compound & space group & theory & remark & cell volume per atom [Å3/atom] & experiment \\
\hline
ordered Si$_{0.125}$Ge$_{0.875}$ & No. 146 & Tersoff (force field) & - & 20.6 & - \\
ordered Sn$_{0.5}$Ge$_{0.5}$Se & No. 26 & rVV10 & - & 26.9 & - \\
Hf2TiS6 & C2/m & PBE+D3(BJ) & - & 20.4 & - \\
CdLiNaSiO$_4$ & No. 25 & MACE-MPA-0 (machine-learned potential) & - & 11.2 & - \\
BiKO$_3$ & No. 167 & AM05 & - & 14.9 & - \\
ordered Sn$_{0.25}$Si$_{0.75}$O$_2$ & No. 65 & rigid-ion Morse (force field) & - & 9.2 & - \\
GaIn$_5$N$_6$ & No. 115 & PET-OMat-S (machine-learned potential) & - & 15.3 & - \\
InYN$_2$ & No. 156 & SevenNet-0 (machine-learned potential) & - & 17.3 & - \\
Ca$_4$SiI$_2$Br$_2$ & No. 111 & GGA-PBE & - & 39.5 & - \\
ordered Sn$_{0.5}$Si$_{0.5}$O$_2$ & No. 141 & MACE-MPA-0+D3(BJ) (machine-learned potential) & - & 10.8 & - \\
ordered Mg$_{0.6}$Zn$_{0.4}$O & No. 12 & rigid-ion Morse (force field) & - & 9.3 & - \\
CuSeO$_4$ & No. 63 & GGA-PBEsol & - & 11.9 & - \\
ordered W$_{0.5}$Mo$_{0.5}$ & No. 38 & MACE-MPA-0 (machine-learned potential) & - & 15.9 & - \\
CoRh & No. 166 & MACE-MPA-0 (machine-learned potential) & - & 13.0 & - \\
Y$_2$LuLaN$_3$F$_3$ & No. 6 & PET-MAD-S 1.6 (machine-learned potential) & - & 15.5 & - \\
CuO & P42/mmc & SevenNet-l3i5 (machine-learned potential) & - & 11.1 & CuO (C2/c): volume = 10.13 Å³/atom (diffraction) \\
PtLaGe & No. 109 & GGA-PBE & - & 23.3 & - \\
beta-RuP$_4$ & - & GGA-PBE & - & 15.8 & volume = 15.44 Å³/atom (diffraction) \\
HfTiS4 & Pc & PET-MAD-S 1.6 (machine-learned potential) & - & 18.6 & - \\
marcasite-type CrSb$_2$ & - & GGA-PBE & not the ground state & 23.7 & volume = 22.59 Å³/atom (diffraction) \\
In$_3$AsP$_2$ & No. 99 & PET-OMat-S (machine-learned potential) & - & 23.0 & - \\
RbKCs$_2$S$_6$ & No. 8 & PBEsol+D3 & - & 28.6 & - \\
Fe$_2$CdBa$_3$O$_6$ & No. 12 & SevenNet-l3i5 (machine-learned potential) & - & 16.9 & - \\
Co$_9$MoNb$_2$ & No. 160 & GGA-PBEsol & - & 11.3 & - \\